Simulation summary

Within HSE06+D3(BJ), InGaS3 (Cmc21) (+2.4% biaxial strain in the (010) plane, other dimensions held) is found to have a computed energy band gap of 2.50 eV. As measured, unstrained InGaS3 (P61) has a band gap of 2.73 eV (imaging spectroscopic ellipsometry).
Within PBEsol, Sn4PbCdSe6 (C2/m) is found to have a computed energy band gap of 0.00 eV.
Within HSE06, FeCo<sub>3</sub>Au<sub>3</sub> (No. 8) (-1.5% [100] uniaxial strain) is found to have a computed energy band gap of 0.00 eV.
Within mTASK, zinc-blende ZnSe ([110], [001] shear strain component = +2.4%) is found to have a computed energy band gap of 2.88 eV. As measured, unstrained ZnSe (F-43m) has a band gap of 2.58 eV (298 K).
CdZn<sub>7</sub>O<sub>8</sub> (No. 156) (biaxially strained by -2% in the (11-20) plane) was studied in HSE06, where its computed energy band gap equals 1.71 eV.
Ti2PtS6 (P-3m1) (on the lattice of Hf2PtS6) was studied in HSE06+D3(BJ), where its computed energy band gap equals 0.73 eV.
Within vdW-DF3-opt1, C<sub>4</sub>F<sub>12</sub>O<sub>5</sub>Sb<sub>2</sub> (No. 15) (at 2 GPa) is found to have a computed energy band gap of 3.77 eV.
Al<sub>3</sub>InN<sub>4</sub> (No. 221) was studied in LDA, where its computed energy band gap equals 1.96 eV.